DFT results

According to r²SCAN+rVV10, Tl3Hg2Sc2F11 (Cmmm) (no spin) has a theoretical minimum direct energy gap of 2.82 eV.

According to hybrid DFT (HSE06), TaSeBr (C2/m) has a theoretical minimum direct energy gap of 0.90 eV.

According to hybrid DFT (HSE06), NaP (P212121) has a theoretical minimum direct energy gap of 1.59 eV, a crystallographic density D_x of 2.10 g/cc and an energy above the convex hull of competing phases of -26 meV atom⁻¹.

According to hybrid DFT (HSE06), SrNaAs (P6_3/mmc) has a theoretical minimum direct energy gap of 1.32 eV.

According to r²SCANh, CaLiP7 (Pna2_1) has a theoretical minimum direct energy gap of 2.48 eV, a crystallographic density D_x of 1.95 g/cc and an energy above the convex hull of competing phases of 39 meV atom⁻¹.

According to DFT (r2SCAN), KBaSb (P63/mmc) has a theoretical minimum direct energy gap of 0.93 eV.

According to rev-vdW-DF2, rock-salt calcium sulfide has a theoretical minimum direct energy gap of 3.10 eV. Measurements on CaS (Fm-3m) find a smallest direct gap of 5.34 eV (NaCl structure, 2 K, at X).

According to hybrid DFT (HSE06), MgK2H4 (I4/mmm) has a theoretical minimum direct energy gap of 2.41 eV.

At the hybrid DFT (HSE06) level, BiCuOTe (P4/nmm) shows a theoretical minimum direct energy gap of 0.73 eV.

According to hybrid DFT (HSE06), zavaritskite (BiOF) (P4/nmm) has a theoretical minimum direct energy gap of 4.50 eV. In the lab, BiOF (P4/nmm) shows a band gap of 3.64 eV (optical gap).

At the hybrid DFT (HSE06) level, Hg3GeO2F6 (P-3m1) shows a theoretical minimum direct energy gap of 3.70 eV.

At the hybrid DFT (HSE06) level, InPtI7 (P-1) shows a theoretical minimum direct energy gap of 1.57 eV.

According to r²SCANh, AgLaO2 (R-3m) has a theoretical minimum direct energy gap of 4.14 eV, a crystallographic density D_x of 5.97 g/cc and an energy above the convex hull of competing phases of -1 meV atom⁻¹.

At the DFT (r2SCAN) level, Pr2O4 (C2/c) (remark: 4f levels left out) shows a theoretical minimum direct energy gap of 3.82 eV. When Pr2O4 (fluorite, Fm-3m) is measured, the band gap is 2.0 eV (powder, diffuse reflectance).

According to hybrid DFT (HSE06), BeCO3 (Cc) has a theoretical minimum direct energy gap of 7.98 eV, a crystallographic density D_x of 2.12 g/cc and an energy above the convex hull of competing phases of 77 meV atom⁻¹.

According to hybrid DFT (HSE06), TiIn2Br6 (Fm-3m) has a theoretical minimum direct energy gap of 2.31 eV.